Calculated properties

* lonsdaleite Ge, strained +4.5% in shear between [1-100] and [0001]: GFN1-xTB (tight binding) minimum optical phonon frequency ω_min at the Γ point (imaginary modes negative) 48.86 cm-1
* tetragonal SnTi3Se8 (P-4, No. 81): GLLB-SC calculated band gap 1.74 eV
* GeP, sheet, +1% biaxial strain in its plane: r2SCAN avg. NN distance r_NN 2.347 Å, out-of-plane distance between the outermost atoms 4.854 Å, smallest first-neighbour distance of phosphorus 2.337 Å, largest P–ligand distance in the first coordination shell 2.381 Å
* Ba2LaNbO6 (C2/m), +3% uniaxial strain along [001]: PBE calculated band gap 3.09 eV
* 1T-HfSe2, biaxially strained by -1.6% in the (0001) plane: B3PW91 calculated band gap 1.17 eV; vs measured: unstrained HfSe2 (P-3m1): band gap = 1.13 eV
* Ba2CaMoO6 (Fm-3m): HSE06@PBE calculated band gap 3.93 eV
* titanite-type MnSi2O5, without spin polarization: r2SCAN (remark: doubtful: it includes the strain energy of another functional's geometry) energy difference ΔE with respect to the ferromagnetically initialised state 3533 meV per Mn atom
* trigonal ScCu2GaO4 (P-3m1, No. 164), biaxially strained by -1.5% in the (0001) plane: MACE-MPA-0 (machine-learned potential) strain energy per atom 3.731 meV atom⁻¹, ⟨σ_∥⟩ (tension positive) -3.233 GPa
* WMo3N4 (C2/m), -1.2% biaxial strain in the (100) plane: PBEsol average DOS within approximately ±0.2 eV of the Fermi level 0.452 states/eV per atom, strain energy per atom 6.907 meV atom⁻¹, ⟨σ_∥⟩ (tension positive) -9.034 GPa
* orthorhombic Al4Sb3As (Amm2, No. 38), biaxially strained by -0.8% in the (001) plane: PBE strain energy per atom 1.004 meV atom⁻¹, ⟨σ_∥⟩ (tension positive) -0.690 GPa
* orthorhombic FeSe (Cmme, No. 67), 2 GPa: LDA net magnetization 0.00 μ_B/atom
* orthorhombic NbVO5 (Pmn2_1, No. 31): PBEsol CBM effective mass 1.83 m₀
* monoclinic Al12Sb3PAs8 (Cm, No. 8), biaxially strained by +1% in the (001) plane: PET-OMAD-S (machine-learned potential) strain energy per atom 1.675 meV atom⁻¹, ⟨σ_∥⟩ (tension positive) 1.097 GPa
* tetragonal Ba2SnTiO6 (P4mm, No. 99): PBE density 6.330 g/cc, avg. NN distance r_NN 2.158 Å, a-axis lattice constant 5.782 Å, length of lattice vector c 4.215 Å, minimum pair distance r_min around Sn sites 2.099 Å
* trigonal KAlMo2O8 (P-3m1, No. 164): PBEsol static k value 7.0
* Pb6S5Se (P-3m1), -2.4% biaxial strain in the (0001) plane: PBE ε_zz (z normal to the (0001) plane) 2.370 %
* orthorhombic Al2B2N3As (Pmm2, No. 25), 6 GPa: rVV10 CBM effective mass 0.20 m₀
* tetragonal LaAl7N8 (P4/mmm, No. 123): MS2 (remark: doubtful: it includes the strain energy of another functional's geometry) formation energy from the elements -1.01 eV atom⁻¹
* monoclinic Mo4SeTe7 (Pm, No. 6): rev-vdW-DF2 cell volume per atom 24.8 Å³/atom
* rock salt LaN: r2SCAN density 6.823 g/cc, avg. NN distance r_NN 2.650 Å, a-axis lattice constant 5.300 Å, ⟨d_NN⟩ (La site, 6-fold coordination) 2.650 Å; vs measured: density = 6.73 g/cm³ (cubic, 298 K), a = 5.3 Å (NaCl type)
* rhombohedral IrPt (R-3m, No. 166), biaxially strained by +1.5% in the (10-10) plane: LDA average DOS within approximately ±0.2 eV of the Fermi level 1.337 states/eV per atom, average band velocity magnitude at E_F 4.781 10⁵ m/s, strain energy per atom 11.16 meV atom⁻¹, ⟨σ_∥⟩ (tension positive) 7.847 GPa
* rhombohedral ScIn3B3 (R3m, No. 160), biaxially strained by +1.5% in the (0001) plane: PBEsol cell volume per atom 20.7 Å³/atom
* orthorhombic BaZnOS (Cmcm, No. 63), -3% uniaxial deformation along [100], cell otherwise fixed: HSE06 calculated direct gap E_g,dir 3.894 eV
* tetragonal BaTiO3 (P4mm): PBE (remark: doubtful) CBM effective mass 0.65 m₀; vs measured: electron mass = 6.5 m_e (n-type)
* Cd2SeTe (R-3m): PBEsol cell volume per atom 24.5 Å³/atom
* Mo3ReS6Se2 (Cm): r2SCAN+D3(BJ) calculated band gap 0.00 eV
* cubic Ru3HgC (Pm-3m, No. 221): PET-OMat-S (machine-learned potential) minimum optical phonon frequency ω_min at the Γ point (imaginary modes negative) 69.29 cm-1
* CoCuAl2 (P4/mmm), -1.5% uniaxial strain along [100]: AM05 calculated band gap 0.00 eV
* trigonal SbAlPAs (P3m1, No. 156): PBEsol density 3.950 g/cc, avg. NN distance r_NN 2.486 Å, a-axis lattice constant 3.879 Å, length of lattice vector c 8.215 Å, ⟨d_NN⟩ (Sb site, 4-fold coordination) 2.896 Å
* cubic Co (Fm-3m, No. 225): LDA cell volume per atom 10.0 Å³/atom; vs measured: volume = 11.17 Å³/atom (diffraction)
* monoclinic SiBr3 (C2/m, No. 12), strained +1.12% in shear between [100] and [010]: r2SCAN+D3(BJ) strain energy per atom 0.081 meV atom⁻¹, shearing stress (τ) 0.068 GPa
* LiNaO2 (P4/mmm): PBE average DOS within approximately ±0.2 eV of the Fermi level 2.162 states/eV per atom, average band velocity magnitude at E_F 1.139 10⁵ m/s